crystal  space group  case  measured  theory  remark  result
C4H8N10O8  P-1, no. 2  (001) biaxial strain, ε = -1.5%  -  HSE06+D3(BJ)  -  calculated smallest direct gap 3.788 eV
Ti2BiSb3  Fmm2  +0.5% biaxial strain in the (001) plane  -  GAM  -  volume 22.2 Å³ per atom
Ruddlesden-Popper barium orthostannate  -  [110] axis strained by +2%, remaining dimensions unchanged  -  r2SCAN meta-GGA  -  mean electron mass 0.39 electron masses
orthorhombic barium metasilicate  -  (100) biaxial strain, ε = -2.4%  -  r2SCAN meta-GGA  -  hole mass (harmonic mean over directions) 7.613 m_e; energy relative to the unstrained cell 7.325 meV/atom; mean in-plane stress, positive in tension -2.844 GPa
TaW3  Immm  +3% biaxial strain in the (100) plane  -  DFT (PBEsol)  -  density of states within about 0.2 eV of the Fermi level 0.410 states/eV per atom; mean Fermi velocity 7.315 10⁵ m/s; energy relative to the unstrained cell 45.27 meV/atom; mean in-plane stress, positive in tension 14.43 GPa
Ag1 In9 Ni5  P31m, no. 157  -  -  MACE-MPA-0 (machine-learned potential)  -  bulk modulus 83 GPa
Ge1 Pt1 Te1  Pca21, no. 29  -  -  DFT (PBEsol)  -  bulk modulus 125 GPa
Ag3 Br1 Cl2 Te6  P1, no. 1  P = 1.5 GPa  -  SG4  doubtful: the average over energy may be far from the value at the Fermi level itself, and can even change the other way  density of states within about 0.4 eV of the Fermi level 0.253 states/eV per atom
Ni3Ga  I4/mmm  -0.75% uniaxial strain along [110]  -  AM05  -  mean Fermi velocity 1.841 10⁵ m/s
Hg1 Se2 Sn1  I-42d, no. 122  -  -  HSE06 hybrid DFT  -  calculated smallest direct gap 1.528 eV; hole mass (harmonic mean over directions) 0.887 m_e
Mo2 Nb1 Ru3  P-6m2, no. 187  -  -  SevenNet-0 (machine-learned potential)  without LO-TO splitting  top optical phonon 205 cm⁻¹
Kr  R-3m  -  -  r2SCAN+D3(BJ)  doubtful: two programs disagree under rVV10  volume 46.3 Å³ per atom
Ag1 La2 Li1 O2 S2  P-4m2, no. 115  -  -  r2SCAN meta-GGA  -  volume 18.2 Å³ per atom
Pb3MgSe4  R-3m  -  -  PET-OMAD-S (machine-learned potential)  -  shear modulus (Hill average) 23.14 GPa; Young's modulus (Hill average) 60.29 GPa; elastic constant C11 76.06 GPa; elastic constant C12 31.43 GPa; elastic constant C13 42.23 GPa; elastic constant C33 75.77 GPa
BiSbO4  I41/amd  -  BiSbO4 (C2/c): volume 12.86 Å³/atom (293 K, diffraction)  DFT (PBEsol)  -  volume 15.8 Å³ per atom
Ni2 Sc7 Te2  Imm2, no. 44  uniaxial strain ε = +1.5% along [100]  -  DFT (PBEsol)  -  volume 20.9 Å³ per atom
C4 Hf5 N1  Immm, no. 71  -  -  BLYP  doubtful: it includes the strain energy of another functional's geometry  energy of formation -1.23 eV per atom
α-selenium(IV) oxide  -  -  volume 14.65 Å³/atom (173 K, diffraction)  rev-vdW-DF2  -  volume 14.7 Å³ per atom
ScRhGa  Pnma  on the lattice of ScRhSi  -  v2-sregTM  -  density of states within about 0.4 eV of the Fermi level 0.628 states/eV per atom
TaIrCo6  P4/mmm  -  -  TM  -  net moment 0.81 μB per atom
BaMoV2O8  P-3m1  -  -  DFT (PBEsol)  -  largest spin moment on one atom 0.000 μB
PuPt2  Fd-3m  -  -  r2SCAN meta-GGA  -  density of states within about 0.2 eV of the Fermi level 1.634 states/eV per atom; spin polarisation near the Fermi level 71.00 %; largest spin moment on one atom 5.289 μB
Br6 Cd1 Si1  R-3, no. 148  -  -  WC  -  lowest optical phonon at the zone centre (negative if imaginary) 49.05 cm⁻¹
Ag1 Au1 K2 Se2  P-6m2, no. 187  -  -  r2SCAN meta-GGA  -  elastic constant C44 13.82 GPa; Poisson's ratio (Hill average) 0.293; longitudinal speed of sound in a polycrystal 3.205 km/s; transverse speed of sound in a polycrystal 1.734 km/s; elastic Debye temperature 191.4 K